Computed values

Within HSE06, orthorhombic LiCdInI4 (Pnma, orthorhombic) is found to have a calculated smallest valence-to-conduction band separation at the same k-point of 2.68 eV and a calculated band gap in the presence of spin-orbit coupling of 2.43 eV.
hexagonal KReN2 (P63/mmc, hexagonal) was studied in HSE06, where its calculated smallest valence-to-conduction band separation at the same k-point equals 2.31 eV and its calculated band gap in the presence of spin-orbit coupling equals 0.27 eV.
Within HSE06, wurtzite MgTe (P63mc) is found to have a calculated smallest valence-to-conduction band separation at the same k-point of 3.38 eV. In the lab, MgTe (P63mc) shows a band gap of 3.49 eV (β, wurtzite, direct).
Cs8(SH)4(SeH)3F (Pm) was studied in HSE06, where its calculated smallest valence-to-conduction band separation at the same k-point equals 3.67 eV and its calculated band gap in the presence of spin-orbit coupling equals 3.65 eV.
tetragonal Cd2SF2 (P42/nmc, tetragonal) was studied in HSE06, where its calculated smallest valence-to-conduction band separation at the same k-point equals 2.38 eV.
La2TeO6 (P321) was studied in HSE06, where its calculated smallest valence-to-conduction band separation at the same k-point equals 4.73 eV and its calculated band gap in the presence of spin-orbit coupling equals 4.72 eV. In the lab, La2TeO6 (P212121) shows an optical gap of 4.3 eV (roughly, at an unstated temperature, from a diffuse-reflectance Tauc plot, on a powder) and a band gap of 4.3 eV (powder, diffuse reflectance).
Within HSE06, monoclinic LuSiBO5 (P21/c, monoclinic) is found to have a calculated smallest valence-to-conduction band separation at the same k-point of 7.44 eV.
trigonal SrBi2O6 (P-31m, trigonal) was studied in HSE06, where its calculated smallest valence-to-conduction band separation at the same k-point equals 3.05 eV, its calculated band gap in the presence of spin-orbit coupling equals 2.96 eV, its density equals 6.97 g/cm³ and its formation energy ΔEcp relative to the most competing phases equals 24 meV atom⁻¹. In experiments on it, the optical gap is 2.0 eV (diffuse reflectance).
Within HSE06, monoclinic CaAl3BO7 (C2, monoclinic) is found to have a calculated smallest valence-to-conduction band separation at the same k-point of 5.97 eV, a density of 2.96 g/cm³ and a formation energy ΔEcp relative to the most competing phases of 74 meV atom⁻¹.
orthorhombic LaO(O2) (Cmcm, orthorhombic) was studied in r2SCAN, where its calculated smallest valence-to-conduction band separation at the same k-point equals 0.88 eV.
Within r2SCAN+rVV10, trigonal Rb2PrTe2I (P-3m1, trigonal) (remark: 4f levels left out) is found to have a calculated smallest valence-to-conduction band separation at the same k-point of 2.50 eV.
trigonal InGaHf2Se6 (P3m1, trigonal) was studied in HSE06, where its calculated smallest valence-to-conduction band separation at the same k-point equals 1.96 eV and its calculated band gap in the presence of spin-orbit coupling equals 0.98 eV.
orthorhombic LiBe2BO4 (Pmn21, orthorhombic) was studied in HSE06, where its calculated smallest valence-to-conduction band separation at the same k-point equals 9.91 eV, its density equals 2.98 g/cm³ and its formation energy ΔEcp relative to the most competing phases equals 7 meV atom⁻¹.
Within HSE06, monoclinic Sr3MoO6 (P21/c, monoclinic) is found to have a calculated smallest valence-to-conduction band separation at the same k-point of 3.75 eV.
Within r2SCAN, Na3Ir4O12 (P1) is found to have a calculated smallest valence-to-conduction band separation at the same k-point of 0.22 eV.
BeSiO3 (Ibam) was studied in HSE06, where its calculated smallest valence-to-conduction band separation at the same k-point equals 7.73 eV.
Within HSE06, tetragonal Zn2AsCl (I-42d, tetragonal) is found to have a calculated smallest valence-to-conduction band separation at the same k-point of 2.42 eV and a calculated band gap in the presence of spin-orbit coupling of 2.26 eV.
orthorhombic GeO2 (Fddd, orthorhombic) was studied in HSE06, where its calculated smallest valence-to-conduction band separation at the same k-point equals 5.40 eV, its density equals 4.12 g/cm³ and its formation energy ΔEcp relative to the most competing phases equals 39 meV atom⁻¹. Measurements on GeO2 (rutile, P42/mnm) find a band gap of 4.6 eV. Measurements on GeO2 (tetragonal, P42/mnm) find a density of 6.24 g/cm³.
rhombohedral Ba3Ge4Te (R3c, rhombohedral) was studied in HSE06, where its calculated smallest valence-to-conduction band separation at the same k-point equals 1.70 eV and its calculated band gap in the presence of spin-orbit coupling equals 1.68 eV.
guanajuatite (Bi2Se3) was studied in r2SCAN+rVV10, where its calculated smallest valence-to-conduction band separation at the same k-point equals 1.22 eV. In the lab, Bi2Se3 (tetradymite, R-3m) shows a band gap of 0.27 eV (298 K).
Within HSE06+D3, monoclinic GeAsS3F (C2/m, monoclinic) is found to have a calculated smallest valence-to-conduction band separation at the same k-point of 3.13 eV, a calculated band gap in the presence of spin-orbit coupling of 2.93 eV, a density of 3.28 g/cm³ and a formation energy ΔEcp relative to the most competing phases of 50 meV atom⁻¹.
Within HSE06, tetragonal Zn2PdO4 (P4122, tetragonal) is found to have a calculated smallest valence-to-conduction band separation at the same k-point of 3.19 eV and a density of 6.54 g/cm³.
Within r2SCAN+U, trigonal CdMnTeO6 (P312, trigonal) is found to have a calculated smallest valence-to-conduction band separation at the same k-point of 2.60 eV.
Within HSE06, monoclinic PbZnAlF7 (C2/c, monoclinic) is found to have a calculated smallest valence-to-conduction band separation at the same k-point of 7.14 eV.